Calculated properties

When NbO8TaY2 in C2 is calculated with PW91, the me* is 2.96 m0. When AlAs5Ga2In2 in F222 (ordered, space group Imm2, 0% unlike pairs) is calculated with HSE06@PBE, the calculated band gap Eg is 0.9 eV. When As2Ga3P in Imm2 (ε_[001] = -1.5%, uniaxial) is calculated with DFT-PBE, the strain energy per atom is 1.282 meV/atom and the σ_uniaxial (tensile > 0) is -1.190 GPa. In experiments on GeTe (Fm-3m), the volume is 27.16 Å³/atom (diffraction). We ran r2SCAN+rVV10 on cubic germanium telluride in Fm-3m and found that its V/N is 26 A^3/atom. We ran DFT-PBE on CdZn3S4 in P3m1 (+2.4% uniaxial strain along [0001], other dimensions held) and found that its lowest q = 0 optical phonon frequency ν_opt (minus sign if imaginary) is 44.57 cm^-1 and its average ε∞ is 6.033. When Cd3Se2Te in Cmc21 (-3.6% uniaxial deformation along [100], cell otherwise fixed) is calculated with DFT-r2SCAN, the strain energy per atom is 8.735 meV/atom and the σ_uniaxial (tensile > 0) is -2.574 GPa. We ran rev-vdW-DF2 on Li5PS4Cl2 in Amm2 and found that its V/N is 18 A^3/atom. When Al2AsGa2P3 in Pm (ε_[100] = +1.6%, uniaxial) is calculated with GFN1-xTB (tight binding), the V/N is 22 A^3/atom. When ordered Ge0.1875Si0.8125 in Cm ((001) plane strained biaxially by +1.6%, remaining dimensions unchanged) is calculated with HSE06@PBE, the calculated minimum direct band gap is 1.445 eV. We ran DFT-PBE on ordered InAs0.25P0.75 in P1 (ordered, space group Cm, 42% unlike pairs) and found that its calculated band gap Eg is 0.2 eV. When Mg3ZnTe4 in P-4m2 is calculated with DFT (LDA), the V/N is 31 A^3/atom. When In8Se5S3 in Pm is calculated with PBE+D3(BJ), the enthalpy of formation is -0.5 eV/atom.